Q: What does DFT (PBEsol) give for a neutral Ni antisite on the P site in HfNiP (Pnma) (supercell of 24 atoms)?
A: The average DOS within approximately ±0.4 eV of the Fermi level is 0.521 states/eV per atom.

Task: estimate the MACE-MPA-0 (machine-learned potential) result for the neutral Mo vacancy in V2Mo2Al3 (R-3m) (28-atom cell, chemical potentials of the pure elements).
Answer: E_f 1.76 eV

Q: What does hybrid DFT (HSE06) give for Fe2Ni5 (110) (C2/c) (8.0 Å thick film)?
A: The calculated energy band gap is 0.00 eV.

Task: estimate the r2SCAN+D4 result for Sb substituting for Te (site 2 of 3) in Cd5ZnSe3Te3 (P3m1) (1 in 9).
Answer: substitution energy 1.80 eV

Task: estimate the DFT (r2SCAN) result for a neutral Mn vacancy (next to 4 Ir and 4 Mn) in Mn2IrAl (F-43m) (32-atom cell) (remark: doubtful: a reported test of magnetic order or of stability may not show what is said of it).
Answer: mean outward relaxation of the nearest neighbours around the defect -0.281 angstrom and largest host-atom relaxation distance 0.598 angstrom

Q: What does DFT (r2SCAN) give for NiAuAgIn2 (11-20) (P3m1) (6.6 Å thick film)?
A: The average DOS within approximately ±0.2 eV of the Fermi level is 0.601 states/eV per atom.

Q: What does HSE06+D3(BJ) give for the neutral Se vacancy (site 2 of 2) in Sn5S6Se4 (P-3m1) (supercell of 45 atoms)?
A: The calculated width of the largest electronic gap close to EF is 0.912 eV and the calculated energy gap between occupied and unoccupied states is 0.912 eV.
Measurements on undoped SnS1.2Se0.8 (alloy, P-3m1) find an optical gap of 1.71 eV (300 K, piezoreflectance).

Q: What does PET-OMAD-S+D3(BJ) (machine-learned potential) give for Mg2GaBiN4 (Pmc2_1)?
A: The atomic volume is 13.3 A^3/atom.

Q: What does DFT (r2SCAN) give for the neutral Ba vacancy in BaCaZnSe3 (Cmcm) (36-atom cell, chemical potentials of the pure elements)?
A: The E_f is 7.24 eV.

Task: estimate the MACE-MPA-0 (machine-learned potential) result for Pb2ZrSnO6 (R3).
Answer: vt (polycrystal) 2.517 km s⁻¹ and θD from elastic constants 342.1 K

Q: What does hybrid DFT (HSE06) give for neutral N at an interstitial site in Au8CuGe2 (C2/m) (33-atom cell, chemical potentials of the pure elements) (remark: doubtful: it includes the strain energy of another functional's geometry)?
A: The E_f is 2.83 eV.

Q: What does SevenNet-l3i5 (machine-learned potential) give for GdCuO2 (R-3m) (remark: without LO-TO splitting)?
A: The highest Γ-point phonon frequency is 644 cm⁻¹.

Q: What does GFN1-xTB (tight binding) give for niobium diselenide (NbSe2) (P6_3/mmc) (remark: doubtful: it relaxed to a cell whose proportions differ from the given one's by over 8%)?
A: The average DOS within approximately ±0.4 eV of the Fermi level is 0.998 states/eV per atom.

Q: What does AM05 give for the (100) surface of Sr2Pt2In (C2/c) (5.0 Å film)?
A: The electron work function is 1.83 eV.

Q: What does EAM (force field) give for TiNiAl2 (P3m1)?
A: The VRH shear modulus G is 29.15 GPa, the VRH Young's modulus is 77.99 GPa, the elastic stiffness constant C11 is 137.2 GPa, the elastic stiffness constant C12 is 74.24 GPa, the elastic stiffness constant C13 is 47.15 GPa and the elastic stiffness constant C33 is 117.8 GPa.

Q: What does DFT (LDA) give for the neutral Ge vacancy (5-fold site) in LaIr2Ge2 (P4/nmm) (30-atom cell, chemical potentials of the pure elements) (remark: doubtful: it includes the strain energy of another functional's geometry)?
A: The E_f is 3.94 eV.

Task: estimate the rev-vdW-DF2 result for Hf6CuZn5 (001) (Immm) (20.7 Å thick film).
Answer: average DOS within approximately ±0.2 eV of the Fermi level 0.725 states/eV per atom

Task: estimate the DFT (r2SCAN) result for PbCd3Se2Te2 (010) (Amm2) (10.1 Å thick film).
Answer: EA 3.51 eV

Task: estimate the DFT (r2SCAN) result for the (100) surface of HfMn2P2 (I4/mmm) (3.8 Å film).
Answer: electron work function 4.44 eV

Q: What does DFT (r2SCAN) give for Sc4Rh8TlInAl2 (I4/mmm)?
A: The atomic volume is 15.7 A^3/atom.

Task: estimate the PET-OMAD-S+D3(BJ) (machine-learned potential) result for substitutional Bi in black phosphorus (site fraction 1/24) (remark: doubtful: it relaxed to a cell whose proportions differ from the given one's by over 8%).
Answer: substitution energy 0.64 eV

Task: estimate the GW (G0W0 from r2SCAN) result for Be2Si2SbAs3 (C2).
Answer: median ħω of optical transitions 4.942 eV

Q: What does HISS give for the (11-20) surface of Ba2RhNi (R3m) (4.2 Å film)?
A: The average DOS within approximately ±0.2 eV of the Fermi level is 0.496 states/eV per atom, the DOS spin polarization near EF is -3.99 % and the max. atomic spin moment ms is 1.026 μ_B.

Task: estimate the PBEsol+SOC result for α-alumina.
Answer: calculated width of the largest electronic gap close to EF 6.180 eV and calculated energy gap between occupied and unoccupied states 6.180 eV
Experimentally, it has a band gap of 9.0 eV (α (corundum), approximate value).